Calculated properties

With HSE06@PBE, we obtain for GaAl3O6 (space group R3) a computed smallest direct gap of 7.025 eV. Experiment gives GaAl3O6 (alloy, R-3c) a band gap of 7.88 eV (film, XPS energy-loss onset).
With DFT-PBEsol, we obtain for ScBN2 (space group No. 160) a hole mass (harmonic mean over directions) of 2.605 m_e.
Calculations on AuCuSn (space group No. 139) with DFT-PBE yield a volume of 18.8 Å³ per atom.
With vdW-DF-C09, we obtain for ordered K0.25Li0.75H2N (space group No. 82) (on the lattice of AgLi3H8N4) a mean electron effective mass of 0.52 electron masses.
With DFT-PBEsol, we obtain for geikielite (magnesium titanate) (at 10 GPa) a lattice constant a of 4.980 Å, a lattice constant c of 13.53 Å, a density of 4.121 g/cm³, a mean distance to the nearest neighbour of 1.879 Å, a shortest distance from Ti to its first shell of neighbours of 1.849 Å and a longest distance from Ti to its first shell of neighbours of 2.063 Å. Measurements on MgTiO3 (geikielite, R-3) at ambient pressure find a = 5.054, c = 13.905 Å (powder, 298 K, after cooling from 890 C, X-ray diffraction). Measurements on MgTiO3 (hexagonal, R-3) at ambient pressure find a density of 3.91 g/cm³.
With GW (G0W0@PBE), we obtain for ordered In0.5Ga0.5AlO3 (space group No. 146) (-3.6% biaxial strain in the (0001) plane, other dimensions held) a computed smallest direct gap of 5.633 eV.
Calculations on La2MnFeSi2 (space group No. 115) with SevenNet-l3i5 (machine-learned potential) (remark: without LO-TO splitting) yield a highest zone-center phonon frequency of 361 cm⁻¹.
With DFT-PBEsol, we obtain for WTiN (space group No. 31) (on the lattice of ZrTiN) a computed band gap of 0.00 eV.
Calculations on TlLi2CuO2 (space group No. 107) with MACE-MPA-0 (machine-learned potential) yield a shear modulus (Hill average) of 12.80 GPa, a Young's modulus (Hill average) of 35.57 GPa, an elastic constant C11 of 86.33 GPa, an elastic constant C12 of 42.80 GPa, an elastic constant C13 of 39.31 GPa and an elastic constant C33 of 70.40 GPa.
With PET-OMat-S (machine-learned potential), we obtain for Ta3Ti5Si8 (space group No. 25) a shear modulus (Hill average) of 51.66 GPa and a Young's modulus (Hill average) of 137.2 GPa.
Calculations on GeBiSbSe4 (space group I-4m2) with optB88-vdW (remark: doubtful: so small a gap may close between the k-points) yield a computed band gap of 0.02 eV.
Calculations on CdBe3S2Se2 (space group No. 156) with DFT-PBE yield a hole mass (harmonic mean over directions) of 0.654 m_e.
Calculations on KFeSe2 (space group No. 15) (-0.75% biaxial strain in the (001) plane) with DFT-PBEsol yield a largest spin moment on one atom of 2.683 μB, an energy relative to the unstrained cell of 0.450 meV/atom and a mean in-plane stress, positive in tension of -0.309 GPa. Experimentally, unstrained KFeSe2 (C2/c) has an ordered moment of 3 μB (for Fe, moment perpendicular to chain).
Calculations on La3ScIn4 (space group I4mm) with SevenNet-0 (machine-learned potential) (remark: without LO-TO splitting) yield a highest zone-center phonon frequency of 111 cm⁻¹.
With DFT-PBE, we obtain for Al4Ga3As7 (space group No. 160) a volume of 23.6 Å³ per atom.
With SevenNet-l3i5 (machine-learned potential), we obtain for defect chalcopyrite cadmium gallium selenide a volume of 27.2 Å³ per atom. Measurements on it find a volume of 25.28 Å³/atom (diffraction).